DFT results

crystal & space group & case & method & result & measured \\
\hline
Li5BiO & No. 216 & at 4 GPa & PBEsol & cell length a 7.481 angstrom; density 4.119 g cm⁻³; mean nearest-neighbour (NN) spacing 2.073 angstrom; shortest bond length from Li to its first coordination sphere 1.661 angstrom; first-shell Li bond distance (max.) 3.240 angstrom; volume change -12.24 % & - \\
ScGa2BN4 & No. 8 & at 5 GPa & PBEsol & cell length a 11.18 angstrom; unit-cell edge length b 3.054 angstrom; unit-cell edge length c 5.301 angstrom; density 5.084 g cm⁻³; mean nearest-neighbour (NN) spacing 1.756 angstrom; avg. NN distance at the Sc site (4 neighbors) 2.004 angstrom & - \\
La3Mn4Si6 & P-3m1 & - & PBE & cell length a 4.014 angstrom; unit-cell edge length c 18.60 angstrom & - \\
Sr2HfSnSe6 & C2/m & at 1.5 GPa & PBE & cell length a 12.75 angstrom; unit-cell edge length b 7.266 angstrom; unit-cell edge length c 7.401 angstrom; density 5.688 g cm⁻³; mean nearest-neighbour (NN) spacing 2.737 angstrom; avg. NN distance at the Se site (2 neighbors) 2.682 angstrom & - \\
GeFe2O4 & Fd-3m & +0.8% uniaxial strain along [111] & PBE & cell length a 8.458 angstrom; density 5.453 g cm⁻³; mean nearest-neighbour (NN) spacing 1.897 angstrom; shortest bond length from O to its first coordination sphere 1.804 angstrom; first-shell O bond distance (max.) 1.804 angstrom; average lateral strain -0.314 % & unstrained GeFe2O4 (spinel, Fd-3m): a = 8.411 Å, density = 5.51 g/cm³ (calculated from cell) \\
CuBiSCl2 & No. 63 & -1% uniaxial strain parallel to [010] & PBE & cell length a 4.096 angstrom; unit-cell edge length b 13.00 angstrom; unit-cell edge length c 8.472 angstrom; density 5.527 g cm⁻³; mean nearest-neighbour (NN) spacing 2.557 angstrom; shortest bond length from Bi to its first coordination sphere 2.728 angstrom & CuBiSCl2 (Cmcm): a = 3.969, b = 12.786, c = 8.597 Å (X-ray diffraction on powder and single crystals, on the paper's own axes) \\
Mg2GeSiN4 & No. 7 & +2.25% uniaxial strain parallel to [100] & LDA & cell length a 5.163 angstrom; unit-cell edge length b 5.339 angstrom; unit-cell edge length c 8.247 angstrom; density 3.839 g cm⁻³; mean nearest-neighbour (NN) spacing 1.839 angstrom; shortest bond length from N to its first coordination sphere 1.742 angstrom & - \\
GeSc2TiO6 & R3 & +1% biaxial strain in the (0001) plane & LDA & cell length a 5.289 angstrom; unit-cell edge length c 14.15 angstrom; density 4.454 g cm⁻³; mean nearest-neighbour (NN) spacing 1.989 angstrom; shortest bond length from O to its first coordination sphere 1.881 angstrom; first-shell O bond distance (max.) 2.160 angstrom & - \\